Computed values

1. Zr2CoGe (space group P2_1/m), (001)-oriented surface, 13.7 Å thick: r2SCAN γ_surf 1.8 J/m2
2. TiS3 (titanium trisulfide) (space group P2_1/m), Co_Ti, doped with 12.5% cobalt: rVV10 (remark: doubtful: the moment doesn't fit the electron count, so bands are partly filled on this k-mesh) theoretical largest spacing between adjacent energy levels near the Fermi level 0.400 eV, theoretical E_gap (HOMO-LUMO) 0.000 eV [expt.: undoped TiS3 (P21/m): band gap = 1.07 eV (optical absorption)]
3. CsCaI3 (cesium calcium iodide) (space group R-3c), Se_I, 1 of 18 replaced: r2SCAN+D3(BJ)-ATM total spin moment per cell 1 μ_B, highest spin magnetic moment among all atomic sites 0.682 μ_B
4. 2H-niobium disulfide, Ca_Nb, 1 of 8 replaced: LDA mean density of states in a window of roughly ±0.4 eV centred on EF 0.606 states/eV per atom
5. Bi2MnNiO6 (space group P21/c), neutral Ni vacancy, 40-atom cell, from the pure elements: HSE06 (remark: doubtful: it includes the strain energy of another functional's geometry) formation enthalpy 4.5 eV
6. ZrTiO4 (space group P-421m), (100) surface, 9.4 Å film: rSCAN IP 7.9 eV
7. Cd3HgGe2Te8 (space group C2): PET-MAD-S 1.6 (machine-learned potential) ΔEf -0.3 eV per atom
8. Sr2Sc2Bi2S (space group I4/mmm), (100)-oriented surface, 12.2 Å thick: PBEsol theoretical bandgap 0.0 eV